Calculated properties

Measurements on Cu3Sn (Pmmn) find a = 4.32, b = 5.49, c = 4.74 Å (diffraction, on the paper's own axes). When Cu3Sn (Pmmn, orthorhombic) (D0_a, a longest, c intermediate, b shortest) is calculated with r²SCAN, the lattice parameter a is 5.471 Å, the b lattice parameter is 4.285 Å and the unit-cell parameter c is 4.781 Å.

When a Ga atom (bonded to 4 O; 3.68 Å from the defect) at interstitial H (charge -1; as H on metal; nearest metals Zn at 1.7 Å, Zn at 1.7 Å, Ga at 2.6 Å, Ga at 3.0 Å and Zn at 3.4 Å) in amorphous GaZnO_x (Ga/Zn = 1/1) is calculated with LAK on r2SCAN geometries (remark: such values missed their lab check; a learned potential made the glass; the structure isn't a minimum in HSE06; usually not the lowest form at this charge), the ⁷¹Ga NMR quadrupolar coupling parameter C_Q is -11.3 MHz.

We ran PBEsol ΔSCF on r2SCAN+rVV10 geometries on a surface Rh atom (bonded to H and 9 Rh; level with the adsorbate-free surface's top heavy atom; one of 2 alike) beside reacted SiH2 (split into SiH (on Rh) and H (on Rh)) on bare Rh(111) (coverage 1.01 per nm²) (remark: its lab check passed, but had no case like this; other products may be lower) and found that its BE(Rh 3d5/2) relative to the Fermi edge with single-line experimental calibration is 306.79 eV and its XPS chemical shift of Rh 3d5/2 from the substrate component is -0.42 eV.

We ran r2SCAN ΔSCF on r2SCAN+rVV10 geometries on a C atom (in C3H9Si; bonded to 3 H and Si; one of 3 alike) of the adsorbed product of the step SiHMe3 → SiMe3* + H* on clean Co(0001) surface (adsorption density 1.19 nm⁻²) (remark: its lab check passed, but had no case like this; the product may have lower forms) and found that its BE(C 1s) relative to the Fermi edge with single-line experimental calibration is 283.41 eV.

When Ge_Y-Hf_Y in bixbyite Y2O3 (charge -1, spin 1/2, on the Y site with 6 O at a mean 2.28 Å and the Y site with 6 O at a mean 2.28 Å, about C1 symmetry, nucleus: O with 1 Ge at 1.95 Å and 3 Y at 2.26 to 2.37 Å, 1.95 Å from the atom with the most spin) is calculated with r2SCAN on HSE06 geometries, the ¹⁷O NQCC is -2.78 MHz and the spin density integrated over the atom's Voronoi cell is 0.055 electrons.

When the reaction MoH2(EtCp)2* → MoH2(cyclo[C(CH2CH2)CHCHCHCH])(EtCp)* + H* on Mo(110) precovered with 9.1 CO per nm² (1.75 nm² of surface per periodic cell) is calculated with RPBE//rev-vdW-DF2 (remark: the barrier may be far too high, as the path may not begin at the reactant's lowest pose), the apparent activation energy relative to the gas-phase reactant is 4.34 eV and the ΔETS relative to the clean surface (gas-phase reference for both) is 5.50 eV.

We ran RPBE//r2SCAN+rVV10 on the ligand transfer F* + Ga(NMe2)3 → NMe2* + GaF(NMe2)2, which hands NMe2 to a top Mg atom (originally bonded to 5 F) on (110) MgF2 (simulation cell with a 1.58 nm² cross-section parallel to the surface) (remark: r2SCAN+rVV10 missed its lab check on barriers; a higher saddle may lie on the way; a lower path may exist) and found that its intrinsic activation energy (relative to the adsorbed reactant) is 1.54 eV, its energy of the TS referenced to the separated reactants is 1.61 eV, its reverse activation barrier relative to the adsorbed products is 0.09 eV and its highest overall barrier between any state and a later state, with the desorption step counted is 2.02 eV.

We ran PBEsol ΔSCF on r2SCAN+rVV10 geometries on a surface Hf atom (bonded to 6 O and H, and to C of the adsorbate; 1.5 Å below the adsorbate-free surface's top heavy atom) beside intact adsorbed ZrCp(NMe2)3 on bare (-111) surface of monoclinic HfO2 (adsorption density 0.76 nm⁻²) (remark: its lab check passed, but had no case like this; its calibration, in a metal, may not carry over; less sure for a transition metal in a compound) and found that its Hf 4f7/2 binding energy (referenced to the vacuum level of the adsorbate-free surface, calibrated to one measured line) is 21.23 eV.

We ran LAK on r2SCAN geometries on an O atom (bonded to 2 In and 2 Zn; 2.79 Å from the defect) at an O vacancy (charge +2; the missing O was bonded to 2 Ga and 2 Zn; nearest metals Ga at 1.9 Å, Zn at 2.4 Å, Ga at 2.4 Å, Zn at 2.5 Å and Zn at 3.6 Å) in amorphous oxide with a metal composition of In:Ga:Zn = 2:1:3 (remark: such values missed their lab check; a learned potential made the glass; includes a lasting rearrangement of the glass; the sign means little, as η is near 1) and found that its C_Q (e²qQ/h) of ¹⁷O is -1.48 MHz.

We ran r²SCAN on F migration by the interstitial mechanism in VSi2 (P6222) (remark: not checked against measurements; reaching this path from the most stable site may cost more) and found that its Em (3D diffusion, without ZPE) is 0.57 eV and its 3D migration energy barrier Em with zero-point correction is 0.55 eV.

We ran r²SCAN on He_i in Ni3Si (Pm-3m, cubic) (He at its preferred site, with 3 Ni and 1 Si in its coordination shell) and found that its ħω_min of the three He normal modes (frozen host) is 63 meV, its intermediate ħω of the three localized He modes in a rigid host lattice is 74 meV and its highest of the three localised-mode energies of helium (frozen host) is 74 meV.

We ran optB88-vdW on rev-vdW-DF2 geometries on an ordered monolayer of the silanetriol C11H26O3Si (O-H* + R-Si(OH)3 → O-Si(OH)2R* + H2O, R = undecyl) on 4H-SiC(0001) with one OH on every top-layer Si atom (remark: not checked against measurements; on the hexagonally stacked one of this polytype's two terraces; the silanes aren't cross-linked; a small difference, which magnifies errors) and found that its differential reaction energy per molecule from 3.49 to 4.07 molecules/nm² (negative = favorable) is -1.8 eV and its differential reaction energy per molecule from 4.07 to 4.88 molecules/nm² (negative = favorable) is 1.8 eV.

When the reaction of Rh(hfac)(CO)2 with AlH(CH3)2 in the gas phase to give RhH(CO)2 and Al(hfac)(CH3)2 (hfac: hexafluoroacetylacetonate) is calculated with PBE0-D3(BJ)//ωB97X-D3(BJ) (remark: not checked against measurements), the enthalpy of the singlet transition state for step 1 of 2 relative to the separated reactants at 298 K is -27.7 kJ/mol.

When B_Mg-V_O in MgO (Fm-3m, cubic) (charge +2, Cs symmetry, local vibrational mode: the highest of 4) is calculated with r²SCAN, the fraction of the mode's kinetic energy localized on the defect's B atom is 0.74, the squared amplitude of the normalised mass-weighted eigenvector on one O atom at a distance of 1.40 Å from the defect B is 0.15, the proportion of the vibrational mode's kinetic energy carried by an O neighbour 1.41 Å away from the B of the defect (greater share of 2 such neighbours) is 0.04, the KE(O)/KE(mode) for O at 1.41 Å from defect B (lower ratio of 2 such atoms) is 0.04 and the vibration angle of the defect's B atom from a ⟨111⟩ direction is 21 °.

When the product complex of the gas-phase ligand exchange Cu(iPr-amd) + Al(C2H5)3 → Cu(C2H5) + Al(iPr-amd)(C2H5)2 (singlet; iPr-amd: N,N'-diisopropylacetamidinate) is calculated with PBE0-D3(BJ)//ωB97X-D3(BJ) (remark: not checked against measurements), the enthalpy relative to the separated reactants at 298 K is -240.4 kJ/mol.

When the reaction Ru(CH2C(CH)CH2)(CO)3* → Ru(CO)3* + CH2C(CH)CH2* on Ru(0001) precovered with 12.6 O per nm² (1.59 nm² of surface per periodic cell) is calculated with rev-vdW-DF2 (remark: this method missed its lab check on clean surfaces' barriers; the barrier may be too high, as the path starts above the reactants' lowest state; it binds differently on the clean surface; the clean surface's cell may differ in width; the clean surface's value is doubtful), the ΔETS relative to the clean surface (gas-phase reference for both) is 4.96 eV.

We ran PBEsol on wurtzite-type AlN with indium substituted on 12.5% and gadolinium on 12.5% of the cation sites (zero stress, one Al36In6Gd6N48 SQS supercell, best unconstrained minimum-energy path found for switching 48 f.u.) (remark: not checked against measurements) and found that its ferroelectric switching barrier is 74.0 meV per formula unit.

We ran binary-encounter-Bethe (BEB) theory on G0W0 levels//ωB97X-D3(BJ) on gaseous C2H (name: ethynyl radical) (remark: not checked against measurements) and found that its total electron impact ionisation cross-section at 100 eV is 4.00 Å², its total electron impact ionisation cross-section at 200 eV is 3.16 Å², its total electron impact ionisation cross-section at 500 eV is 1.85 Å² and its total electron impact ionisation cross-section at 1000 eV is 1.12 Å².

We ran rev-vdW-DF2 on the band of the symmetric Ir-Si stretch of SiH2 bonded to three Ir (mixed with the rock of SiH2 bonded to three Ir; bend of IrH bonded to 9 Ir and Si; one mode per cell) at the reacting site before the step SiH3* → SiH2* + H* (earlier: SiH4 dissociates at its bond to H) on clean Ir(111) surface (cell covering 1.0 square nanometres) (remark: not checked against measurements; one H had left the Si atom beforehand, which the equation doesn't show) and found that its IR intensity per cell with the field normal to the surface is 0.8 km/mol.

When an O atom (bonded to 4 Zn; 3.72 Å from the defect) at an O vacancy holding two H (charge +2; as one H on metal and a hydroxyl; the missing O was bonded to 2 Ga and 1 Zn; nearest metals Ga at 1.8 Å, Ga at 1.9 Å, Zn at 2.6 Å, Zn at 3.2 Å and Ga at 3.4 Å) in amorphous oxide with a metal composition of In:Ga:Zn = 1:3:6 is calculated with r²SCAN (remark: such values missed their lab check; a learned potential made the glass), the C_Q (e²qQ/h) of ¹⁷O is 1.35 MHz and the EFG asymmetry parameter η is 0.74.

We ran PBEsol on the band of the bend of OH bonded to Mo and Zn (mixed with the Mo-O stretch of OH bonded to Mo and Zn; the lower in wavenumber of 2 such; one mode per cell) at the reacting site after the step O-H* + MoO2Cl2 → O-MoO2Cl* + HCl on hydroxylated wurtzite ZnO(0001) (5.6 bridging OH/nm²) (cell covering 1.1 square nanometres) (remark: not checked against measurements; the slab has an unscreened polarization field; the product may have lower forms) and found that its IR intensity per cell with the field normal to the surface is 20 km/mol.

When ClF3 adsorption on fluorinated rutile-phase SnO2(110) (4.7 F_t and 4.7 F_br per nm²) (coverage 0.78 × 10¹⁴ cm⁻², molecular state) is calculated with r2SCAN+rVV10, the Bader charge on the adsorbate (net, positive for electron loss) is 0.02 e and the adsorption-induced vacuum level shift is -0.74 eV.

We ran rev-vdW-DF2 on an ordered monolayer of the sulfonic acid C18H38O3S (R-SO3H → RSO3* + H*, R = octadecyl, H* on a surface anion) on adsorbate-free AlN(10-10) (4.32 molecules/nm², 2 per cell) (remark: this kind of calculation missed its lab check) and found that its monolayer thickness (top atom of the uncoated surface to top atom of the molecules, excluding H) is 20.2 Å.

When V_N in c-BN (overall spin moment 0 μB when the defect charge is +3, 1 μB when it is +2) is calculated with HISS (remark: such values missed their lab check), the lattice relaxation energy in charge state +3, starting from the relaxed structure of charge state +2 is 1.02 eV, the Huang–Rhys factor in charge state +3, starting from the geometry of charge state +2 is 10, the ħΩ (charge +3, +3/+2 configuration coordinate) is 96 meV, the lattice relaxation energy in charge state +2, starting from the relaxed structure of charge state +3 is 0.95 eV, the Huang–Rhys factor in charge state +2, starting from the geometry of charge state +3 is 9.4 and the ħΩ (charge +2, +3/+2 configuration coordinate) is 95 meV.